DFT results

Lu₂O₂Se (P3̄m1) was studied in hybrid DFT (HSE06), where its calculated energy gap equals 3.07 eV.
GdNiBi (F-43m) was studied in DFT-PBE, where its highest magnetic moment on any atom equals 6.95 μB, its spontaneous magnetization equals 0.00 T and its energy of the lowest non-ferromagnetic order relative to the ferromagnetic state equals -4 meV per magnetic atom.
Within r2SCAN+rVV10, FeI2 (P-3m1) is found to have a density ρ of 5.44 g/cm^3, an E_hull (compound itself excluded from the hull) of 40 meV per atom and a cohesive energy of 2.92 eV per atom. Measurements on it find a density of 5.32 g/cm³ and a cohesive energy of 2.47 eV per atom (heats of formation).
Ca₃Au₄Cd (Im3̄m) was studied in DFT (r2SCAN), where its density ρ equals 9.46 g/cm^3, its E_hull (compound itself excluded from the hull) equals 99 meV per atom, its cohesive energy equals 3.28 eV per atom and its D(E_F) equals 0.58 per eV per atom.
Within DFT (r2SCAN), Y₃Pb (Pm3̄m) is found to have a cell volume per atom of 29.5 Å³ per atom.
Within DFT (r2SCAN), Cd₃Mn₂S₅ (I4̄m2) is found to have a net magnetization of 0.00 μB per atom.
Mg₂FeOsO₆ (R3) was studied in r2SCAN+U, where its highest magnetic moment on any atom equals 3.87 μB and its spontaneous magnetization equals 0.23 T.
Within r2SCAN+U, Rb₂Co₂O₅ (Cmce) is found to have a cell volume per atom of 19.9 Å³ per atom.
LiLa₂Co₆ (I4₁/amd) was studied in DFT-PBE, where its highest magnetic moment on any atom equals 1.32 μB, its spontaneous magnetization equals 0.52 T, its magnitude of the spin polarisation of the Fermi-level density of states equals 64 % and its energy of the lowest non-ferromagnetic order relative to the ferromagnetic state equals 35 meV per magnetic atom.
CrVCl₂F₄ (C2/c) was studied in r2SCAN+U, where its highest magnetic moment on any atom equals 2.41 μB, its spontaneous magnetization equals 0.00 T and its energy of the lowest non-ferromagnetic order relative to the ferromagnetic state equals -2 meV per magnetic atom.
VBO3 (C2/c) was studied in DFT-PBE, where its density ρ equals 4.07 g/cm^3, its E_hull (compound itself excluded from the hull) equals 90 meV per atom and its cohesive energy equals 6.44 eV per atom.
TaVO4 (Pnc2) was studied in r2SCAN+rVV10, where its calculated energy gap equals 0.39 eV.
FeSb (P6₃/mmc) was studied in DFT-PBE, where its highest magnetic moment on any atom equals 1.70 μB, its spontaneous magnetization equals 0.00 T, its magnitude of the spin polarisation of the Fermi-level density of states equals 0.0 % and its energy of the lowest non-ferromagnetic order relative to the ferromagnetic state equals -52 meV per magnetic atom.
Within hybrid DFT (HSE06), RbLiAg3Cl5 (P1) is found to have a heat of formation of -1.16 eV per atom.
Within DFT (r2SCAN), Zr₂Fe₁₁Si₆ (R3̄m) is found to have a density ρ of 6.62 g/cm^3, a cohesive energy of 5.13 eV per atom and a D(E_F) of 0.36 per eV per atom.
Within DFT (r2SCAN), YNi₄Tl (F4̄3m) is found to have a calculated energy gap of 0.00 eV.
Within DFT (r2SCAN), AlV2S4 (I41/amd) is found to have a cell volume per atom of 18.1 Å³ per atom.
CuCrO₄ (Cmcm) was studied in DFT-PBE, where its net magnetization equals 0.00 μB per atom.
Within r2SCAN+U, Rb₂CoPtF₆ (P4/mmm) is found to have a net magnetization of 0.00 μB per atom.
Within hybrid DFT (HSE06), PbThF₆ (P6̄) is found to have a heat of formation of -3.60 eV per atom.
Within r2SCAN+U, LaCoO₃ (Pbam) is found to have a cell volume per atom of 11.8 Å³ per atom. Experiment gives LaCoO3 (Pm-3m) a volume of 11.15 Å³/atom (diffraction).
Within r2SCAN+U+V (U and V by linear response), K2Mn3S4 (P2/c) (element: Mn) is found to have a maximum local magnetic moment (r2SCAN+U+V) of 4.34 μB.
Within PBE against the same structure, LiOH (P4/nmm) (compare: structure) is found to have a ΔE_PBE relative to the trial's reported lower-energy structure of -10 meV per atom.
Within r2SCANh, LiNbO3-type PbZnO₃ (R3c) is found to have a calculated E_g^dir of 1.05 eV, a density ρ of 8.83 g/cm^3 and an E_hull (compound itself excluded from the hull) of 15 meV per atom.